Calculations on Fe$_5$Ir$_7$ [#65] with HSE06 (remark: not the ground state; doubtful) yield a volume of 13.8 Å3/atom.
Calculations on W$_3$Al$_8$ [#12] with PBEsol yield a volume of 14.9 Å3/atom.
With SevenNet-l3i5 (machine-learned potential), we obtain for BaTb$_2$PdO$_5$ [#127] a volume of 14.4 Å3/atom. As measured, it has a volume of 14.06 Å³/atom (diffraction).
With SevenNet-l3i5 (machine-learned potential), we obtain for ScCoFeGe$_2$ [#119] a volume of 14.9 Å3/atom.
Calculations on In$_6$As$_5$P [#157] with GFN1-xTB (tight binding) yield a volume of 27.8 Å3/atom.
Calculations on BaAg$_2$F$_{12}$ [#115] with HSE06+D3 yield a volume of 17.3 Å3/atom.
Calculations on HfN [P63/mmc] with PBEsol yield a volume of 11.4 Å3/atom. Experiment gives HfN (Fm-3m) a volume of 11.53 Å³/atom (diffraction).
Calculations on In8NAs7 [R3] with PBEsol yield a volume of 23.8 Å3/atom.
Calculations on K$_2$CdGeSe$_2$S$_2$ [#5] with HSE06 yield a volume of 26.9 Å3/atom.
With PBEsol, we obtain for PtPd$_4$Bi [#12] a volume of 16.1 Å3/atom.
Calculations on Sc$_2$ZrPd$_3$ [#123] with PET-OMAD-S (machine-learned potential) yield a volume of 17.6 Å3/atom.
Calculations on Ru2IrNiAl4 [No. 25] with r²SCAN yield a volume of 13.0 Å3/atom.
With PET-OMAD-S (machine-learned potential), we obtain for CaMg2Bi2 [Fmmm] a volume of 28.9 Å3/atom. As measured, CaMg2Bi2 (P-3m1) has a volume of 29.76 Å³/atom (diffraction).
Calculations on BaRuP [#129] with HISS yield a volume of 27.0 Å3/atom.
Calculations on CaPdNiP$_2$ [#119] with MACE-MPA-0 (machine-learned potential) yield a volume of 15.7 Å3/atom.
Calculations on Y$_6$AsP$_4$Bi [#12] with r²SCAN yield a volume of 24.6 Å3/atom.
Calculations on Zr4Cr2Ti5Mn [Amm2] with HISS yield a volume of 17.4 Å3/atom.
With r²SCAN, we obtain for TiTa$_2$W$_4$ [#12] a volume of 16.5 Å3/atom.
Calculations on Ir$_7$NiSnGe$_3$ [#8] with PBEsol yield a volume of 14.4 Å3/atom.
With r²SCAN, we obtain for SrAl [#12] a volume of 37.2 Å3/atom.
Calculations on Ir6TeS3 [R3] with PET-OMAD-S (machine-learned potential) yield a volume of 16.7 Å3/atom.
With PBEsol, we obtain for O3-NaCoO$_2$ a volume of 9.3 Å3/atom.
Calculations on BaCaCdAs2 [Cmc21] with r²SCAN yield a volume of 28.5 Å3/atom.
Calculations on Y$_4$Ag$_4$SeS$_3$Te$_4$ [#8] with PBEsol yield a volume of 25.0 Å3/atom.